First-principles data

rhombohedral Al1 In1 Sb2 in #160, tin replacing aluminum, 14.3% tin-substituted, +0.75% equibiaxial strain in (0001) ∥ cubic {111} by PBEsol => unit-cell parameter a 4.518 Å, length of lattice vector c 22.06 Å, doped-site bond distance d_avg, averaged over the 4 nearest neighbours 2.897 Å, relative change in volume per atom 0.854 %
LaTe3, Se substituting for Te (4-fold site) in a sheet, 1 in 24 by PBEsol (remark: doubtful: the cells may differ in a second way, such as a distortion that only some of them made, so their differences needn't come from the stated change) => unit-cell parameter a 4.209 Å, unit-cell parameter b 6.248 Å, relative variation of the area per atom 4.155 %
K in Fm-3m by PBEsol => unit-cell parameter a 6.580 Å
trigonal Ca1 Cl2 in #164 by PBE+D3(BJ) => unit-cell parameter a 4.078 Å, length of lattice vector c 5.733 Å, mass density 2.232 g/cm^3, average nearest-neighbor distance 2.741 Å, mean nearest-neighbour (NN) distance of calcium for a coordination number of 6 2.741 Å; vs measured: Ca1 Cl2 (hydrophilite, Pnnm): density 2.15 g/cm³
chalcopyrite CuGaSe2 in #122, magnesium replacing copper, doped at 1 in 8, biaxially strained by -1.6% in the (001) plane by PBEsol => unit-cell parameter a 5.486 Å, length of lattice vector c 11.61 Å, doped-site bond distance d_avg, averaged over the 4 nearest neighbours 2.536 Å, relative change in volume per atom 2.174 %
TiTaC2 in R-3m by PBEsol => unit-cell parameter a 3.097 Å, length of lattice vector c 15.12 Å, mass density 10.03 g/cm^3, average nearest-neighbor distance 2.181 Å, shortest interatomic distance 2.174 Å
orthorhombic Al1 Ni1 in #65, palladium replacing nickel, 25% Pd doping, -2% biaxial strain in the (110) plane by PBE => unit-cell parameter a 4.010 Å, unit-cell parameter b 4.283 Å, length of lattice vector c 2.836 Å, doped-site bond distance d_avg, averaged over the 8 nearest neighbours 2.512 Å, relative change in volume per atom 3.505 %
α-GeTe in R3m, under +1% of biaxial strain in the (0001) plane by PBEsol => unit-cell parameter a 4.197 Å, length of lattice vector c 10.33 Å; vs measured: unstrained GeTe (rhombohedral, R3m): a = 4.156, c = 10.663 Å (hexagonal axes)
SrTiO3 in R3m by PBE => unit-cell parameter a 5.582 Å, length of lattice vector c 6.858 Å, mass density 4.939 g/cm^3, average nearest-neighbor distance 2.063 Å, mean nearest-neighbour (NN) distance of strontium for a coordination number of 12 2.796 Å; vs measured: SrTiO3 (Pm-3m): density 5.12 g/cm³ (293 K)
hcp Rh in P63/mmc by PBE => unit-cell parameter a 2.730 Å, length of lattice vector c 4.396 Å, mass density 12.04 g/cm^3, average nearest-neighbor distance 2.705 Å, shortest interatomic distance 2.705 Å; vs measured: Rh (cubic, Fm-3m): density 12.4 g/cm³
rhombohedral Ga1 In1 O3 in #148, zinc replacing gallium, 1 in every 8 substituted by PBE => unit-cell parameter a 5.318 Å, length of lattice vector c 14.31 Å, doped-site bond distance d_avg, averaged over the 6 nearest neighbours 2.110 Å, relative change in volume per atom 0.516 %
In4AsP3 in P-43m by PBE => unit-cell parameter a 6.014 Å
rhombohedral Cr1 Na1 Se2 in #166, iodine replacing selenium, 1 in every 14 substituted by r2SCAN => unit-cell parameter a 3.803 Å, length of lattice vector c 20.41 Å, doped-site bond distance d_avg, averaged over the 3 nearest neighbours 2.887 Å, relative change in volume per atom 2.830 %
rhombohedral Al1 In3 O6 in #146, germanium replacing indium (site 2 of 3), 1 in every 12 substituted by PBE => unit-cell parameter a 5.358 Å, length of lattice vector c 14.36 Å, doped-site bond distance d_avg, averaged over the 6 nearest neighbours 1.988 Å, relative change in volume per atom -0.539 %
Al2 Ga1 Ti3, (001)-cut slab, approximately 14 Å in thickness, {101}-oriented with respect to the parent tetragonal axes by PBE => unit-cell parameter a 2.824 Å, unit-cell parameter b 4.920 Å, average nearest-neighbor distance 2.783 Å, z_max − z_min of the atomic positions 11.85 Å
monoclinic Be1 Cd4 Te8 Zn3 in #6, aluminum replacing zinc (site 1 of 3), 1 in every 6 substituted by LDA => unit-cell parameter a 7.621 Å, unit-cell parameter b 4.326 Å, length of lattice vector c 14.23 Å, doped-site bond distance d_avg, averaged over the 4 nearest neighbours 2.664 Å, relative change in volume per atom 0.963 %
Sc2Ge2S5, N substituting for S (next to 6 Ge) in a sheet, 20% N by PBE => unit-cell parameter a 3.769 Å, z_max − z_min of the atomic positions 11.69 Å, doped-site bond distance d_avg, averaged over the 6 nearest neighbours 2.479 Å, relative variation of the area per atom -4.775 %
monoclinic Pb2 S1 Se1 in #8 by r2SCAN => unit-cell parameter a 16.97 Å, unit-cell parameter b 4.193 Å, length of lattice vector c 10.58 Å, mass density 7.472 g/cm^3, average nearest-neighbor distance 2.867 Å, lattice parameter β (conventional cell) 111.5 deg
trigonal Cd1 Mg7 S6 Te2 in #156, gold replacing magnesium (site 3 of 7), x_Au = 4.76% by PBEsol => unit-cell parameter a 4.120 Å, length of lattice vector c 27.24 Å, doped-site bond distance d_avg, averaged over the 4 nearest neighbours 2.640 Å, relative change in volume per atom -0.634 %
hexagonal Mo1 S4 W1 in #187, antimony replacing molybdenum, doped at 1 in 4, biaxially strained by +2% in the (0001) plane by PBE+D3(BJ) => unit-cell parameter a 3.213 Å, length of lattice vector c 11.98 Å, doped-site bond distance d_avg, averaged over the 6 nearest neighbours 2.524 Å, relative change in volume per atom -0.322 %
orthorhombic Ag1 Cu1 S1 in #63 by PBE => unit-cell parameter a 3.973 Å, unit-cell parameter b 6.839 Å, length of lattice vector c 8.470 Å; vs measured: a = 4.06, b = 6.66, c = 7.99 Å (diffraction, on the paper's own axes)
GeSiO4 in Cmmm, Ag substituting for Si, 1 in 4 by PBE => unit-cell parameter a 6.281 Å, unit-cell parameter b 6.273 Å, length of lattice vector c 2.875 Å, doped-site bond distance d_avg, averaged over the 6 nearest neighbours 2.035 Å, relative change in volume per atom 5.742 %
tetragonal Al2 Ga1 In1 N4 in #111, lead replacing indium, 1 in every 4 substituted by PBE => unit-cell parameter a 4.626 Å, length of lattice vector c 4.620 Å, doped-site bond distance d_avg, averaged over the 4 nearest neighbours 2.231 Å, relative change in volume per atom 1.757 %
Sc2ZrAs2Se2 in Pmmm by PBEsol => unit-cell parameter a 5.335 Å, unit-cell parameter b 5.352 Å, length of lattice vector c 5.365 Å
monoclinic Ge4 Si1 in #12 by LDA => unit-cell parameter a 13.09 Å, unit-cell parameter b 3.950 Å, length of lattice vector c 9.664 Å
trigonal Al6 As5 Sb1 in #156 by PBE => unit-cell parameter a 4.111 Å, length of lattice vector c 20.16 Å
ZrNb2CN2 in I4/mmm by PBEsol => unit-cell parameter a 3.171 Å, length of lattice vector c 13.32 Å, mass density 7.862 g/cm^3, average nearest-neighbor distance 2.198 Å, shortest interatomic distance 2.160 Å
trigonal Mo1 P3 Ta1 W1 in #156, zirconium replacing tantalum, 1 in every 4 substituted by r2SCAN => unit-cell parameter a 3.271 Å, length of lattice vector c 9.759 Å, doped-site bond distance d_avg, averaged over the 6 nearest neighbours 2.584 Å, relative change in volume per atom 1.286 %
triclinic Mg1 O6 Zn5 in #1 by PBE => unit-cell parameter a 3.292 Å, unit-cell parameter b 5.280 Å, length of lattice vector c 8.688 Å
As2 Se3, freestanding sheet by PBE => unit-cell parameter a 4.496 Å, unit-cell parameter b 12.08 Å, average nearest-neighbor distance 2.422 Å, z_max − z_min of the atomic positions 2.914 Å, mean nearest-neighbour (NN) distance of selenium for a coordination number of 2 2.445 Å
hexagonal Pd1 Si1 Ti4 in #187 by PBE => unit-cell parameter a 4.478 Å, length of lattice vector c 5.491 Å, mass density 5.677 g/cm^3, average nearest-neighbor distance 2.554 Å, shortest interatomic distance 2.491 Å
HfNbN2 in P-3m1, W substituting for Nb, 1 in 8 by LDA => unit-cell parameter a 3.009 Å, length of lattice vector c 10.86 Å, doped-site bond distance d_avg, averaged over the 6 nearest neighbours 2.160 Å, relative change in volume per atom -0.380 %